Compound  Space group  System  Theory  Remark  Result  expt.
SrSnTe2  R-3m  -  r2SCAN  -  density 5.39 g cm⁻³; crystal binding energy relative to isolated atoms 3.49 eV/atom  -
As₂BeGe  Pna2₁, no. 33  -  G0W0 with spin-orbit coupling  -  computed bandgap 1.22 eV  -
Ba₄O₁₂TeZr₃  Im3̄m, no. 229  -  HSE06  -  computed bandgap 2.76 eV  -
Ba5HgTa24O66  P321  -  r2SCAN  -  enthalpy of formation -3.12 eV/atom  -
Ti5CN4  I4/m  -  r2SCAN  -  volume 9.6 Å³ per atom  -
spinel MgSc₂Se₄  -  -  HSE06  -  computed bandgap 2.01 eV  optical gap = 2.3 eV (a weak edge, below a stronger one near 2.8 eV, at 295 K, from a Tauc plot of absorption, on a powder)
AsO₆Pr₃  Pc, no. 7  no spin  r2SCAN  -  volume 16.0 Å³ per atom  -
perovskite O₃SnSr  Pnma, no. 62  -  HSE06  -  computed bandgap 3.54 eV  band gap = 3.9 eV (powder, 295 K, UV-Vis-NIR reflectance)
CaMgSi  P-62m  -  r2SCAN  -  computed bandgap 0.12 eV  CaMgSi (Pnma): band gap = 0.26 eV (photoemission)
As₂₅BaS₁₀Sc₃₅  Pmm2, no. 25  -  r2SCAN  -  magnetic moment 0.00 μ_B/atom  -
ZnAl2S4  Fd-3m  -  r2SCAN  -  volume 17.9 Å³ per atom  volume = 17.88 Å³/atom (diffraction)
AlP  Pbam  -  r2SCAN  -  enthalpy of formation -0.55 eV/atom  AlP (F-43m): formation enthalpy = -39.8 kcal/mol (298 K)
MnO₅Sn₂  P1̄, no. 2  -  HSE06  -  enthalpy of formation -1.71 eV/atom  -
LiMg₅NiO₈Sc  P4/mmm, no. 123  -  r2SCAN+U  -  K0 169 GPa  -
Ag2WSe4  I-42m  elements: metals  r2SCAN  -  minimum site-exchange energy of two unlike atoms 2.33 eV  -
RbHf4Ta2N9  Cmcm  -  r2SCAN  -  modulus of elasticity in shear 38 GPa; Young's modulus (Y) 99 GPa  -
S₂₄Sc₂₃Se₂₄Sn  P1̄, no. 2  -  r2SCAN  -  density 4.07 g cm⁻³; signed distance to the hull of all other phases (positive above) 81 meV/atom; crystal binding energy relative to isolated atoms 4.80 eV/atom  -
TlDyP2Se6  P21  -  r2SCAN+rVV10  -  K0 30 GPa  -
CS₃Tl₂  Cmcm, no. 63  (0 0 1) slab  r2SCAN+rVV10  perhaps lowered by a distortion  E_surf 0.21 J/m2  -
BiO₄Y  I4₁/amd, no. 141  -  r2SCAN  -  magnetic moment 0.00 μ_B/atom  -
CoTe₃  P2₁/c, no. 14  (0 0 1) slab, no spin  r2SCAN+rVV10  -  E_surf 0.53 J/m2  -
Ir₃Os₃Re  R3m, no. 160  -  r2SCAN  -  modulus of elasticity in shear 234 GPa; Young's modulus (Y) 587 GPa  -
Hg₂Nb₂O₇  C2/c, no. 15  -  r2SCAN  -  modulus of elasticity in shear 43 GPa; Young's modulus (Y) 107 GPa  -
NZnZr₂  C2/m, no. 12  -  LDA  -  modulus of elasticity in shear 72 GPa; Young's modulus (Y) 183 GPa  -